Calculated properties

With PBEsol, we obtain for Ga2NP [P3m1] (at 5 GPa) a lattice constant a of 3.450 Å, a lattice constant c of 5.777 Å, a density of 5.144 g/cm³ and a mean distance to the nearest neighbour of 2.040 Å.
With PBE+U, we obtain for Na2FeS2O8 [C2/c] a lattice constant a of 10.19 Å, a lattice constant b of 8.173 Å, a lattice constant c of 9.094 Å and a β of the conventional cell of 118.4 °.
With PBE+U, we obtain for Co4Eu3Si4 [Immm] a lattice constant a of 3.938 Å, a lattice constant b of 4.196 Å and a lattice constant c of 23.90 Å.
With r2SCAN, we obtain for Pb3ZrNb2O9 [Cmmm] (+2.4% biaxial strain in the (001) plane) a lattice constant a of 5.947 Å, a lattice constant b of 17.72 Å, a lattice constant c of 4.033 Å, a density of 8.149 g/cm³, a mean distance to the nearest neighbour of 2.214 Å and a shortest distance from Zr to its first shell of neighbours of 2.016 Å.
Calculations on Cd3MgSe3Te [P3m1] (+1% uniaxial strain along [11-20]) with PBEsol yield a lattice constant a of 4.359 Å, a lattice constant c of 14.20 Å, a density of 5.121 g/cm³, a mean distance to the nearest neighbour of 2.637 Å, a shortest distance from Te to its first shell of neighbours of 2.734 Å and a longest distance from Te to its first shell of neighbours of 2.806 Å.
Calculations on CeB3C3 [R3m] with PBEsol yield a lattice constant a of 6.022 Å, a lattice constant c of 6.292 Å, a density of 5.258 g/cm³, a mean distance to the nearest neighbour of 1.667 Å, a shortest distance from B to its first shell of neighbours of 1.525 Å and a longest distance from B to its first shell of neighbours of 1.597 Å.
Calculations on Zn6SeS2Te3 [P31m] (-1.6% equibiaxial strain in (0001)) with PBEsol yield a lattice constant a of 6.933 Å, a lattice constant c of 6.753 Å, a density of 5.425 g/cm³, a mean distance to the nearest neighbour of 2.404 Å, a shortest distance from Zn to its first shell of neighbours of 2.309 Å and a longest distance from Zn to its first shell of neighbours of 2.623 Å.
Calculations on B4N2AsP [P1] (+2% strain applied along the [001] axis) with PBEsol yield a lattice constant a of 3.260 Å, a lattice constant b of 5.117 Å, a lattice constant c of 5.618 Å, a density of 3.616 g/cm³, a mean distance to the nearest neighbour of 1.622 Å and a shortest distance from P to its first shell of neighbours of 1.894 Å.
When unstrained GeO2 (phase not stated) is measured, the density is 4.28 g/cm³. Calculations on germanium dioxide [C222_1] (-2% equibiaxial strain in (001)) with PBEsol yield a lattice constant a of 4.933 Å, a lattice constant b of 8.845 Å, a lattice constant c of 8.697 Å, a density of 3.662 g/cm³, a mean distance to the nearest neighbour of 1.738 Å and a shortest distance from O to its first shell of neighbours of 1.725 Å.
With PBE, we obtain for MoTaV2P4 [P-6m2] (-1% equibiaxial strain in (0001)) a lattice constant a of 3.184 Å, a lattice constant c of 25.79 Å, a density of 7.372 g/cm³, a mean distance to the nearest neighbour of 2.420 Å, a shortest distance from Mo to its first shell of neighbours of 2.457 Å and a longest distance from Mo to its first shell of neighbours of 2.458 Å.
Calculations on Zn2GeSiN4 [Pc] (-0.5% strain applied along the [001] axis) with PBE yield a lattice constant a of 5.156 Å, a lattice constant b of 5.402 Å, a lattice constant c of 8.171 Å, a density of 5.371 g/cm³, a mean distance to the nearest neighbour of 1.844 Å and a shortest distance from N to its first shell of neighbours of 1.753 Å.
Calculations on ordered K0.8Na0.2Cl [C2/m] (-2% equibiaxial strain in (001)) with PBE yield a lattice constant a of 14.32 Å, a lattice constant b of 4.303 Å, a lattice constant c of 10.94 Å, a density of 2.016 g/cm³, a mean distance to the nearest neighbour of 3.023 Å and a shortest distance from K to its first shell of neighbours of 3.082 Å.
With PBE, we obtain for NbZr2HfO8 [P-4m2] (+1.5% equibiaxial strain in (001)) a lattice constant a of 3.654 Å, a lattice constant c of 10.36 Å, a density of 6.984 g/cm³, a mean distance to the nearest neighbour of 2.080 Å, a shortest distance from Zr to its first shell of neighbours of 2.089 Å and a longest distance from Zr to its first shell of neighbours of 2.091 Å.
Calculations on Mg2Ge2N3Cl3 [R3] with PBEsol yield a lattice constant a of 5.509 Å, a lattice constant c of 17.27 Å, a density of 3.756 g/cm³, a mean distance to the nearest neighbour of 2.105 Å, a shortest distance from Mg to its first shell of neighbours of 2.110 Å and a longest distance from Mg to its first shell of neighbours of 2.593 Å.
Calculations on SiGe [Pmma] with PBE yield a lattice constant a of 3.972 Å, a lattice constant b of 3.967 Å, a lattice constant c of 11.22 Å, a density of 3.783 g/cm³, a mean distance to the nearest neighbour of 2.420 Å and a shortest distance from Si to another atom of 2.393 Å.
Calculations on copper(I) vanadate [I-42m] (4 GPa) with PBE yield a lattice constant a of 4.546 Å, a lattice constant c of 8.946 Å, a density of 5.489 g/cm³, a mean distance to the nearest neighbour of 1.868 Å, a shortest distance from O to its first shell of neighbours of 1.772 Å and a longest distance from O to its first shell of neighbours of 1.772 Å.
With PBE, we obtain for InNiZr2Li [Cmmm] (+0.5% equibiaxial strain in (001)) a lattice constant a of 10.18 Å, a lattice constant b of 10.48 Å, a lattice constant c of 3.486 Å, a density of 6.482 g/cm³, a mean distance to the nearest neighbour of 2.641 Å and a shortest distance from Zr to its first shell of neighbours of 2.549 Å.
Calculations on GaIn5Sb6 [C2/m] (1 GPa) with r2SCAN yield a lattice constant a of 13.25 Å, a lattice constant b of 6.036 Å, a lattice constant c of 8.577 Å, a density of 7.035 g/cm³, a mean distance to the nearest neighbour of 2.946 Å and a shortest distance from Sb to its first shell of neighbours of 2.866 Å.
Calculations on Ni2CoGeSi2 [Pm] (-1.5% equibiaxial strain in (001)) with PBEsol yield a lattice constant a of 4.657 Å, a lattice constant b of 3.155 Å, a lattice constant c of 9.464 Å, a density of 7.288 g/cm³, a mean distance to the nearest neighbour of 2.305 Å and a shortest distance from Ge to its first shell of neighbours of 2.306 Å.
Calculations on ordered In0.75Ga0.25As [P-43m] with PBE yield a lattice constant a of 6.078 Å, a density of 5.278 g/cm³, a mean distance to the nearest neighbour of 2.580 Å, a shortest distance from In to its first shell of neighbours of 2.669 Å and a longest distance from In to its first shell of neighbours of 2.669 Å.
Calculations on ordered In0.75Ga0.25Sb [P-43m] with PBE yield a lattice constant a of 6.531 Å, a density of 5.372 g/cm³ and a mean distance to the nearest neighbour of 2.779 Å.
With PBE, we obtain for ordered In0.5Ga0.5Te [I222] a lattice constant a of 6.985 Å, a lattice constant b of 8.372 Å, a lattice constant c of 8.459 Å, a density of 5.904 g/cm³, a mean distance to the nearest neighbour of 2.906 Å and a shortest distance from Ga to its first shell of neighbours of 2.690 Å.
With PBEsol, we obtain for NiIrMnNb [Pmm2] a lattice constant a of 2.730 Å, a lattice constant b of 3.688 Å, a lattice constant c of 5.354 Å, a density of 12.29 g/cm³, a mean distance to the nearest neighbour of 2.577 Å and a shortest distance from Mn to its first shell of neighbours of 2.609 Å.
Calculations on InAlSc2N4 [Pmm2] (-0.8% equibiaxial strain in (001)) with PBEsol yield a lattice constant a of 3.113 Å, a lattice constant b of 4.436 Å, a lattice constant c of 6.251 Å, a density of 5.535 g/cm³, a mean distance to the nearest neighbour of 2.160 Å and a shortest distance from N to its first shell of neighbours of 2.112 Å.
With PBE, we obtain for Y2RhZn [P4/mmm] (+3% biaxial strain in the (001) plane) a lattice constant a of 3.611 Å, a lattice constant c of 6.802 Å, a density of 6.480 g/cm³, a mean distance to the nearest neighbour of 3.047 Å, a shortest distance from Y to its first shell of neighbours of 3.025 Å and a strain normal to the (001) plane of -2.898 %.
Calculations on PdCoSi2 [P2_1] (-3% equibiaxial strain in (001)) with PBEsol yield a lattice constant a of 4.452 Å, a lattice constant b of 4.474 Å, a lattice constant c of 4.829 Å, a density of 7.651 g/cm³, a mean distance to the nearest neighbour of 2.350 Å and a shortest distance from Pd to its first shell of neighbours of 2.405 Å.
Calculations on a sheet of TaSnTe4 with PBEsol yield a lattice constant a of 3.731 Å, a lattice constant b of 7.300 Å, a mean distance to the nearest neighbour of 2.802 Å, a height between the outermost atoms of 3.475 Å, a shortest distance from Sn to its first shell of neighbours of 2.961 Å and a longest distance from Sn to its first shell of neighbours of 3.004 Å.
Calculations on a free-standing 2D crystal of SnGeS2Se2 (uniaxial strain of +2% parallel to the shortest primitive vector) with r2SCAN yield a lattice constant a of 3.707 Å, a lattice constant b of 6.263 Å, a mean distance to the nearest neighbour of 2.522 Å, a height between the outermost atoms of 3.144 Å, a shortest distance from Ge to its first shell of neighbours of 2.506 Å and a longest distance from Ge to its first shell of neighbours of 2.533 Å.
With PBEsol, we obtain for ZnCa3F8 [Cmmm] (-3.6% equibiaxial strain in (100)) a lattice constant a of 7.252 Å, a lattice constant b of 6.901 Å, a lattice constant c of 6.633 Å, a density of 3.378 g/cm³, a mean distance to the nearest neighbour of 2.092 Å and a shortest distance from Ca to its first shell of neighbours of 2.157 Å.
In experiments on CsHSO4 (P21/c), a = 7.781, b = 8.147, c = 7.722 Å (single crystal, single-crystal X-ray diffraction, on the paper's own axes) and the density is 3.35 g/cm³. Calculations on monoclinic cesium hydrogen sulfate with PBEsol yield a lattice constant a of 8.184 Å, a lattice constant b of 5.793 Å, a lattice constant c of 11.05 Å, a density of 3.359 g/cm³, a mean distance to the nearest neighbour of 1.573 Å and a β of the conventional cell of 119.8 °.
Calculations on ordered Hf0.5Zr0.5O2 [P-4m2] with PBEsol yield a lattice constant a of 3.569 Å, a lattice constant c of 5.154 Å, a density of 8.440 g/cm³, a mean distance to the nearest neighbour of 2.067 Å, a shortest distance from O to its first shell of neighbours of 2.062 Å and a longest distance from O to its first shell of neighbours of 2.073 Å.
Calculations on Cd3MnY10 [P6_3/mmc] with PBE yield a lattice constant a of 9.572 Å and a lattice constant c of 9.909 Å.